Simulation summary

Pd3Ga intermetallic (P6_3/mmc, no. 194) | PET-MAD-S 1.6 (machine-learned potential) | volume: 14.7 Å³/atom
Rb2MgClBr3 (Immm) | GGA-PBEsol | volume: 31.8 Å³/atom
MnNb5Ge2 (P-4m2) | GGA-PBEsol | volume: 15.7 Å³/atom
Sn2SiGeN4 (Cm, no. 8) | PET-OMat-S (machine-learned potential) | volume: 13.7 Å³/atom
niobium tungsten silicide Nb2WSi2 (P4/mbm, no. 127) | MACE-MPA-0 (machine-learned potential) | volume: 15.2 Å³/atom
ordered Sr4Te2.5Se0.5 (C2/m, no. 12) | PET-OMAD-S (machine-learned potential) | volume: 38.8 Å³/atom
GaIn3Se4Te4 (P1, no. 1) | GGA-PBEsol | volume: 28.9 Å³/atom
palladium lead antimonide Pd5PbSb (P4/mmm, no. 123) | MACE-MPA-0 (machine-learned potential) | volume: 18.4 Å³/atom
zirconium molybdate (P-3m1, no. 164) | r²SCAN+D3(BJ) | volume: 15.7 Å³/atom; vs lab value: ZrMo2O8 (C2/c): volume 13.00 Å³/atom (diffraction)
wurtzite boron phosphide | r²SCAN | volume: 11.6 Å³/atom; vs lab value: BP (F-43m): volume 11.68 Å³/atom (diffraction)
GaBi2 (I4/mmm) | GGA-PBEsol | volume: 26.5 Å³/atom
wurtzite indium(III) phosphide | SOGGA | volume: 25.1 Å³/atom; vs lab value: InP (F-43m): volume 25.41 Å³/atom (diffraction)
BaAu2GeS2Se2 (P21212) | MACE-MPA-0 (machine-learned potential) | volume: 28.0 Å³/atom
ordered Ti0.5Hf0.5S2 (C2/m, no. 12) | rev-vdW-DF2 | volume: 20.4 Å³/atom
TiW8 intermetallic (I4/mmm, no. 139) | EAM (force field) | volume: 16.0 Å³/atom
SrCaAg (C2/m) | r²SCAN | volume: 35.5 Å³/atom
IrCoZn6 intermetallic (Pmm2, no. 25) | r²SCAN | volume: 13.1 Å³/atom
zirconium selenide Zr2Se (Cmcm, no. 63) | PET-OMAD-S (machine-learned potential) | volume: 21.1 Å³/atom; vs lab value: Zr2Se (Pnnm): volume 19.91 Å³/atom (diffraction)
HfSnTe2 (P4mm) | r²SCAN+rVV10 | volume: 26.3 Å³/atom
Al4Ga2In3ScN10 (C2, no. 5) | HSE | volume: 12.4 Å³/atom
Ag2Al7 (P-31m) | SevenNet-0 (machine-learned potential) | volume: 16.7 Å³/atom
fluorite-type radium fluoride | r²SCAN | volume: 21.8 Å³/atom; vs lab value: volume 21.52 Å³/atom (diffraction)
FePt3 (I4/mmm) | MACE-MPA-0 (machine-learned potential) | volume: 14.9 Å³/atom; vs lab value: FePt3 (Pm-3m): volume 14.42 Å³/atom (diffraction)
sodium barium niobium oxide NaBaNb2O6 (P4/mmm, no. 123) | r²SCAN | volume: 13.1 Å³/atom
Pd2In3Pb intermetallic (Fmm2, no. 42) | LDA | volume: 20.1 Å³/atom
CdMg2CaTe2Se2 (I4/mmm, no. 139) | GGA-PBEsol | volume: 25.0 Å³/atom
Ta3Sn intermetallic (Pm-3n, no. 223) | GGA-PBEsol | volume: 18.2 Å³/atom; vs lab value: volume 18.36 Å³/atom (diffraction)
Ni3AgAl4 (Im-3m) | HSE | volume: 12.9 Å³/atom
ruthenium arsenide Ru3As2 (P-3m1, no. 164) | GGA-PBEsol | volume: 15.0 Å³/atom
Cu2SiS2Se (Imm2, no. 44) | HSE | volume: 18.9 Å³/atom
Cd4Se3S (P-43m) | Stillinger-Weber (force field) | volume: 27.0 Å³/atom
CaZnSn intermetallic (F-43m, no. 216) | r²SCAN | volume: 24.6 Å³/atom; vs lab value: CaZnSn (P63mc): volume 23.86 Å³/atom (diffraction)